DFT results

formula & space group & system & theory & remark & atomic volume [A^3/atom] & experiment \\
\hline
rhombohedral LiSbS$_2$ & R$\bar{3}$m & - & PBE+D3 & - & 20.0 & - \\
rhombohedral HfAl$_2$BaO$_6$ & R32 & - & r2SCAN meta-GGA & - & 10.8 & - \\
B2 ScCu & Pm-3m & - & GGA-PBE & - & 17.4 & volume = 17.26 Å³/atom (diffraction) \\
Cr5Te8 & C2/m & +2% biaxial strain in the (001) plane & MACE-MPA-0 (machine-learned potential) & doubtful: it relaxed to a cell whose proportions differ from the given one's by over 8% & 26.5 & - \\
orthorhombic Co$_5$Pd$_4$Fe$_2$Mn & Pmm2 & - & SevenNet-l3i5 (machine-learned potential) & - & 12.8 & - \\
hexagonal RuZrSi & P$\bar{6}$2m & biaxial ε$_∥$ = +3%, (11$\bar{2}$0) plane & PET-MAD-S 1.6 (machine-learned potential) & - & 16.5 & unstrained RuZrSi (P-62m): volume = 15.78 Å³/atom (diffraction) \\
trigonal platinum dibismuthide (PtBi$_2$) & P31m & - & PET-MAD-S 1.6 (machine-learned potential) & - & 26.6 & PtBi2 (Pa-3): volume = 25.09 Å³/atom (diffraction) \\
rhombohedral SnCaNP & R3m & - & GGA-PBE & - & 18.0 & - \\